Within HSE06, K4Cu4SeS3 in Imm2 (+2.4% biaxial strain in the (010) plane) is found to have a calculated Eg^dir of 1.454 eV, a strain energy Es of 9.936 meV atom⁻¹ and an average in-plane stress (σxx + σyy)/2 (tensile > 0) of 2.794 GPa.
InAl2NAs2 in P3m1 (under biaxial strain of -1.5% in the (0001) plane) was studied in PBEsol, where its strain energy Es equals 5.145 meV atom⁻¹ and its average in-plane stress (σxx + σyy)/2 (tensile > 0) equals -2.686 GPa.
Within PBEsol, Sc2Te in P-3m1 is found to have a C13 of 44.60 GPa, a C33 of 115.2 GPa, a C44 of 32.35 GPa, an orientationally averaged unscreened plasma frequency of 1.992 eV, a Drude plasma frequency for light polarized in the basal plane of 1.992 eV and a c-axis Drude plasma frequency of 1.993 eV.
Within HSE06, LaC in I-43m is found to have an electronic density of states near the Fermi level (within about 0.2 eV) of 0.526 states/eV per atom.
Cs3Rb3Au4I2 in C2/m was studied in HSE06, where its ρ equals 4.580 g/cm^3, its average nearest-neighbor distance equals 3.647 angstrom, its a equals 9.112 angstrom, its b lattice parameter equals 15.76 angstrom, its c-axis length equals 9.098 angstrom and its interaxial angle β in the conventional cell equals 109.6 deg.
Within r2SCAN, Zn6SSeTe4 in P3m1 is found to have a ρ of 5.383 g/cm^3, an average nearest-neighbor distance of 2.530 angstrom, an a of 4.187 angstrom, a c-axis length of 20.60 angstrom and a ⟨dNN⟩ (Zn site, 4-fold coordination) of 2.570 angstrom.
zinc-blende cadmium sulfide (uniaxial strain ε = +0.75% along [111]) was studied in r2SCAN, where its mean atomic volume equals 25.5 Å^3/atom. Measurements on unstrained CdS (F-43m) find a volume of 24.81 Å³/atom (diffraction).
Ga2Al2P3Sb in C2 was studied in HSE06, where its calculated E_gap equals 1.75 eV.